Formula & Space group & Case & Method & Result & experimental value \\
\hline
TiZr$_2$SiO$_8$ & Cmm2 & - & DFT-PBE & softest optical mode frequency at q = 0 (negative if unstable) -75.12 cm^-1; ε$_∞$ (isotropic average) 5.464; orientationally averaged refractive index in the long-wavelength limit 2.337 & - \\
ordered Sn$_{0.25}$Si$_{0.75}$O$_2$ & Immm & +1.5% (010) biaxial strain & DFT-PBEsol & softest optical mode frequency at q = 0 (negative if unstable) -150.8 cm^-1; ε$_∞$ (isotropic average) 3.805; orientationally averaged refractive index in the long-wavelength limit 1.951 & - \\
ordered MoS$_{0.5}$SeTe$_{0.5}$ & P3m1 & - & MACE-MPA-0+D3(BJ) (machine-learned potential) & softest optical mode frequency at q = 0 (negative if unstable) 17.95 cm^-1 & - \\
ScAlPAs & Pmn21 & - & PET-OMat-S (machine-learned potential) & softest optical mode frequency at q = 0 (negative if unstable) 52.38 cm^-1 & - \\
Ba$_2$OBr$_2$ & Cmmm & - & SevenNet-0 (machine-learned potential) & softest optical mode frequency at q = 0 (negative if unstable) 25.37 cm^-1 & - \\
ordered Hf$_{0.5}$Zr$_{0.5}$SiO$_4$ & I-4m2 & under an applied pressure of 12 GPa & DFT-PBEsol & softest optical mode frequency at q = 0 (negative if unstable) 75.98 cm^-1 & - \\
4H-silicon carbide & - & +1.5% (0001) biaxial strain & DFT-PBE & softest optical mode frequency at q = 0 (negative if unstable) 190.8 cm^-1; ε$_∞$ (isotropic average) 7.199; orientationally averaged refractive index in the long-wavelength limit 2.683; linear birefringence (e-ray index minus o-ray index) 0.028 & SiC (4-layer polytype, P63mc): size of the birefringence 0.0543 (doped, at 584 nm, interference fringes in a prism); unstrained SiC (4-layer polytype, P63mc): electronic permittivity 6.78 (along c, fit to measured refractive indices); unstrained SiC (4H, P63mc): refractive index 2.6 (300 K, approximate, below the gap and above infrared absorption bands) \\
AlB$_3$N$_4$ & Imm2 & under an applied pressure of 1.5 GPa & PBE+D3(BJ) & softest optical mode frequency at q = 0 (negative if unstable) -212.9 cm^-1 & - \\